Calculated properties

| crystal | symmetry | system | observed | theory | cell volume per atom [Å3/atom] |
|---|---|---|---|---|---|
| Ni2AgGe | No. 225 | - | - | DFT (PBEsol) | 12.7 |
| ordered In0.5Al0.5P | No. 115 | +0.8% isotropic strain within the (100) plane | - | DFT (PBEsol) | 23.0 |
| cubic CdF2 | - | +1.5% isotropic strain within the (001) plane | unstrained CdF2 (Fm-3m): volume = 13.03 Å³/atom (diffraction) | DFT (PBEsol) | 13.2 |
| CoSn | No. 221 | - | - | PET-OMat-S (machine-learned potential) | 15.7 |